Calculated properties

| Compound | Space group | System | lab value | Theory | Remark | Result |
|---|---|---|---|---|---|---|
| Mo2HfCN2 | P3m1 | - | - | WC | - | density of states within about 0.2 eV of the Fermi level 0.472 states/eV per atom |
| TaP (tantalum monophosphide) | P-6m2 | biaxial ε_∥ = +2.4%, (0001) plane | unstrained TaP (I41md): highest zone-centre phonon 411 cm⁻¹ (single crystal, Raman at room temperature) | PET-OMat-S (machine-learned potential) | without LO-TO splitting | highest zone-center phonon 361 cm-1 |
| NbIr | Pmma | - | NbIr (L1_0, P4/mmm): density 15.2 g/cm³ | r2SCAN meta-GGA | - | density 14.82 g/cm³; mean distance to the nearest neighbour 2.762 Å; lattice constant a 4.606 Å; lattice constant b 2.831 Å; lattice constant c 4.901 Å; mean distance from the Ir site to its 12 nearest neighbours 2.828 Å |
| LiPdAl2 | Fm-3m | - | - | SCAN | - | formation energy -0.78 eV/atom |
| In2GaAlP2As2 | P1 | - | - | DFT-LDA | doubtful: it includes the strain energy of another functional's geometry | energy relative to the Pm order with 62% unlike pairs 0.416 meV/atom |
| L10 FePd | P4/mmm | - | FePd (alloy, Fm-3m): saturation moment per atom 1.685 μB (magnetic induction) | WC | - | magnetic moment 1.65 μB/atom |
| AlTaO4 (aluminium tantalate) | Pbcn | biaxial ε_∥ = -3%, (100) plane | - | PET-OMat-S (machine-learned potential) | - | energy relative to the unstrained cell 23.91 meV/atom; mean in-plane stress, positive in tension -12.89 GPa |
| SnSi3O8 | P2/m | -0.75% [001] uniaxial strain | - | rigid-ion Morse (force field) | - | volume 9.2 Å³/atom |
| NaLaRu2O6 | Amm2 | +3% biaxial strain in the (001) plane, other dimensions held | - | MACE-MPA-0 (machine-learned potential) | - | energy relative to the unstrained cell 22.26 meV/atom; mean in-plane stress, positive in tension 9.312 GPa |
| In2GaAlO6 | R3 | +2% uniaxial deformation along [0001], cell otherwise fixed | - | DFT (PBEsol) | - | mean distance to the nearest neighbour 1.964 Å; shortest distance from Al to its first shell of neighbours 1.900 Å; longest distance from Al to its first shell of neighbours 2.016 Å |
| WRu3O8 | P2/m | - | - | r²SCAN+rVV10 | - | calculated band gap 0.00 eV |
| Sr4RhTaO8 | C2/m | - | - | SevenNet-0 (machine-learned potential) | - | volume 14.7 Å³/atom |
| GaP (gallium(III) phosphide) | F-43m | at the lattice parameters of GaAs | unstrained GaP (zincblende, F-43m): highest zone-centre phonon 365 cm⁻¹ (quoted experimental phonon frequency) | PET-OMAD-S (machine-learned potential) | without LO-TO splitting | highest zone-center phonon 298 cm-1 |
| Cs2MnSnTe4 | Fddd | +3.6% uniaxial strain along [010] | - | BLYP | - | electron effective mass 0.30 m_e |
| 2H-gallium(III) arsenide | - | biaxial ε_∥ = +2.4%, (0001) plane | - | Tersoff (force field) | - | energy relative to the unstrained cell 10.61 meV/atom; mean in-plane stress, positive in tension 3.055 GPa |
| Au2In6Sn | P-3m1 | biaxial ε_∥ = -2.4%, (0001) plane | - | r2SCAN meta-GGA | - | strain normal to the (0001) plane 1.932 % |